Computed values

We ran LDA on 1T-NbSe₂ (space group P3̄m1, #164) and found that its volume per atom is 20.1 Å^3/atom. When NbSe2 (P-6m2) is measured, the volume is 21.56 Å³/atom (diffraction). When Al1 Ga1 N2 (space group P3m1, #156) (+2.4% [112̄0] uniaxial strain) is calculated with r2SCAN, the volume per atom is 11.0 Å^3/atom. We ran PBEsol on InGaPSb (space group R3m) (+3% uniaxial strain along [11-20]) and found that its volume per atom is 27.4 Å^3/atom. We ran AM05 on Ba4 Br10 Pb1 (space group I4/m, #87) and found that its volume per atom is 35.9 Å^3/atom. We ran r2SCAN on TiVCSi (space group P-3m1) (-1.6% uniaxial strain along [0001]) and found that its volume per atom is 11.9 Å^3/atom. We ran r2SCAN on Cr8 Pt1 (space group I4/mmm, #139) and found that its volume per atom is 11.9 Å^3/atom. We ran r2SCAN on As1 P3 Pd2 Sr1 (space group Imm2, #44) ((010) in-plane biaxial strain of +1.6%) and found that its volume per atom is 20.7 Å^3/atom. We ran MACE-MPA-0 (machine-learned potential) on Ag2 S5 Sb2 Se1 (space group Cm, #8) (at a pressure of 3 GPa) and found that its volume per atom is 23.6 Å^3/atom. When Al3 Cu1 Nb2 (space group R3̄m, #166) is calculated with r2SCAN, the volume per atom is 15.1 Å^3/atom. When Ag4 Ru1 Sc5 (space group P4/mmm, #123) is calculated with PBEsol, the volume per atom is 18.6 Å^3/atom. When Mn1 Te2 (space group P3̄m1, #164) is calculated with rev-vdW-DF2, the volume per atom is 25.1 Å^3/atom. As measured, Mn1 Te2 (Pa-3) has a volume of 27.89 Å³/atom (diffraction). When Ag1 B1 C4 N4 (space group P4̄3m, #215) ((001) in-plane biaxial strain of -0.8%) is calculated with HSE06, the volume per atom is 19.3 Å^3/atom. We ran GFN1-xTB (tight binding) on Mo2 S2 Se4 W1 (space group Cm, #8) ((001) in-plane biaxial strain of -1.2%) (remark: doubtful: it relaxed to a cell whose proportions differ from the given one's by over 8%) and found that its volume per atom is 18.4 Å^3/atom. We ran PBEsol on Cd5 Hg1 S4 Te2 (space group P3m1, #156) and found that its volume per atom is 27.8 Å^3/atom. We ran PET-OMat-S (machine-learned potential) on Al2 In1 Ru12 (space group I4/m, #87) and found that its volume per atom is 14.3 Å^3/atom. We ran MACE-MPA-0 (machine-learned potential) on Al2 Ga1 In2 P5 (space group I4̄m2, #119) and found that its volume per atom is 23.0 Å^3/atom. When C2 Ta1 Zr2 (space group C2/c, #15) is calculated with HSE06, the volume per atom is 14.6 Å^3/atom. We ran r2SCAN on Ag5 Al4 (space group P1̄, #2) and found that its volume per atom is 16.4 Å^3/atom. We ran PET-OMat-S (machine-learned potential) on MoMn2B4 (space group Immm) and found that its volume per atom is 8.5 Å^3/atom. When Co6 Pt3 Rh1 (space group P3m1, #156) is calculated with PBEsol, the volume per atom is 12.5 Å^3/atom. When Cd2CoC10N4O8H14Cl4 (space group P-1) is calculated with HSE06, the volume per atom is 12.9 Å^3/atom. We ran LDA on D03 Mn₃Si (-1% [111] uniaxial strain) and found that its volume per atom is 10.4 Å^3/atom. Experiment gives unstrained Mn3Si (Fm-3m) a volume of 11.67 Å³/atom (diffraction). When Co2 Mo1 Ni1 O6 (space group R3, #146) is calculated with optB88-vdW, the volume per atom is 9.9 Å^3/atom. We ran HSE06 on Sc6 Se1 Te1 (space group Amm2, #38) ((001) in-plane biaxial strain of +2%) and found that its volume per atom is 23.1 Å^3/atom.